Calculated properties

[r²SCAN] MgInNO (Pmc21): formation energy = -1.30 eV per atom
[PBEsol] Ca5B3O9F (Cm), -1.5% strain applied along the [010] axis: energy relative to the unstrained cell = 1.101 meV/atom, uniaxial stress, positive in tension = -1.878 GPa
[optB88-vdW] scandium lithium oxide ScLiO2 (P63/mmc): volume = 12.7 Å³ per atom
[PBEsol] β″-MgAl3, same cell size and shape as MgGa3: phonon-limited resistivity at 300 K = 4.4 μΩ cm
[WC] hafnium lead carbide MAX phase: theoretical band gap = 0.00 eV
[HSE06] L12 AlCu3, P = 3 GPa: theoretical band gap = 0.00 eV
[SevenNet-l3i5 (machine-learned potential)] YNaOS (R-3m): lowest optical phonon at the zone centre (negative if imaginary) = 102.2 cm⁻¹
[HSE06] cubic boron nitride, +2.4% strain applied along the [001] axis: theoretical smallest direct gap = 10.39 eV, energy relative to the unstrained cell = 8.047 meV/atom, uniaxial stress, positive in tension = 18.58 GPa; vs lab value: BN (hexagonal (layered), P63/mmc): smallest direct gap 6.42 eV (film, 300 K, photocurrent excitation spectroscopy)